Calculated properties

tetragonal Cs2H5In (P4/mmm, #123) (under uniaxial strain of -1% in the [110] direction) was studied in DFT-r2SCAN, where its m_h* (harmonic average over directions) equals 0.807 m_0, its E(ε) − E(0) equals 0.133 meV per atom and its uniaxial stress σ (positive in tension) equals -0.145 GPa. Within rev-vdW-DF2, triclinic tungsten thiotetrabromide (P-1, #2) (under 0.5 GPa pressure) is found to have a volume of 28 Å³/atom. Measurements on WSBr4 (P21/c) at ambient pressure find a volume of 29.21 Å³/atom (diffraction). monoclinic Ag2HgSSnTe3 (Cm, #8) (+0.8% (010) biaxial strain) was studied in PET-OMat-S (machine-learned potential), where its E(ε) − E(0) equals 0.784 meV per atom and its average in-plane normal stress (+ tensile, − compressive) equals 0.479 GPa. Within WC, trigonal HgPbS2 (P3m1, #156) is found to have a formation energy per atom of -0.4 eV per atom. rhombohedral AgAl2Au4Cu (R-3m, #166) was studied in DFT (LDA), where its theoretical band gap equals 0.0 eV. Within HSE06+BSE, monoclinic sulfur trioxide (P2_1/c, #14) (+2% uniaxial deformation along [001], cell otherwise fixed) is found to have a binding energy E_bind of the lowest momentum-direct exciton of 2.276 eV, an energy of the first bright exciton of 5.794 eV and a refractive index at 589 nm including excitonic effects of 1.692. Within DFT-r2SCAN, monoclinic GeO8Si2Zr (Cm, #8) is found to have a D_calc of 4.614 g/cm^3, an average nearest-neighbor distance of 1.803 Å, a lattice parameter a of 9.713 Å, a unit-cell edge length b of 3.689 Å, a c of 7.437 Å and a conventional unit-cell parameter β of 110.0 degrees. Within DFT-r2SCAN, monoclinic AuO6Sb3 (P2/m, #10) (under 5 GPa pressure) is found to have an effective mass of electrons of 0.92 m_0. Ta4InC2As (P-6m2) was studied in RPA@r²SCAN, where its formation energy per atom equals -0.6 eV per atom. Within DFT-PBEsol, orthorhombic As2O6Te (Aea2, #41) (remark: doubtful) is found to have a m_h* (harmonic average over directions) of 2.039 m_0. tetragonal ordered Al2Sn0.5Si0.5Te (I-4, #82) (-1% (001) biaxial strain) was studied in DFT-r2SCAN, where its E(ε) − E(0) equals 1.514 meV per atom and its average in-plane normal stress (+ tensile, − compressive) equals -0.864 GPa. 2H-gallium(II) sulfide (under uniaxial strain of +1.5% in the [11-20] direction) was studied in rev-vdW-DF2, where its m_h* (harmonic average over directions) equals 0.366 m_0, its E(ε) − E(0) equals 1.390 meV per atom and its uniaxial stress σ (positive in tension) equals 1.468 GPa. AuAlGeSe4 (I-4) was studied in DFT-PBEsol, where its compression modulus equals 40 GPa. Within MVS, triclinic C10H14O4Pt (P-1, #2) (under 1.5 GPa pressure) (remark: doubtful) is found to have a m_h* (harmonic average over directions) of 1.665 m_0. Within PET-OMat-S (machine-learned potential), monoclinic Cu2IrNi4 (C2/m, #12) is found to have a volume of 12 Å³/atom. Y2MnPd4As3 (P-4m2) was studied in SevenNet-l3i5 (machine-learned potential), where its lowest q = 0 optical phonon frequency ν_opt (minus sign if imaginary) equals 41.66 cm^-1. hexagonal Au2MgY (P6_3/mmc, #194) was studied in WC, where its volume equals 20 Å³/atom. orthorhombic Co3GeY3 (Cmcm, #63) was studied in DFT-PBEsol (remark: without LO-TO splitting), where its highest Γ-point phonon frequency equals 234 cm^-1. Within PET-OMat-S (machine-learned potential), trigonal AsCCr4Mn2 (P-3m1, #164) is found to have a volume of 11 Å³/atom. Within DFT-r2SCAN, orthorhombic ordered InP0.6Sb0.4 (Imm2, #44) (+4.5% (001) biaxial strain) is found to have a maximum first-shell In–neighbour separation r_max of 2.891 Å and an out-of-plane strain normal to (001) of -5.122 %. Within DFT-HSE06, orthorhombic BaEr2O5Pd (Immm, #71) is found to have a theoretical band gap of 0.0 eV. triclinic As2F2FeO8V (P-1, #2) was studied in GAM (remark: doubtful), where its m_h* (harmonic average over directions) equals 1.936 m_0. Within DFT-r2SCAN, tetragonal MoTa7 (I4/mmm, #139) (+1.5% (001) biaxial strain) is found to have a volume of 18 Å³/atom. Within DFT-r2SCAN, Ti3Co2Ni (C2/c) (-0.75% uniaxial strain along [001]) is found to have a lattice parameter a of 4.944 Å, a unit-cell edge length b of 13.59 Å, a c of 4.911 Å, a D_calc of 6.715 g/cm^3, an average nearest-neighbor distance of 2.444 Å and a min. Ni–1NN distance of 2.418 Å.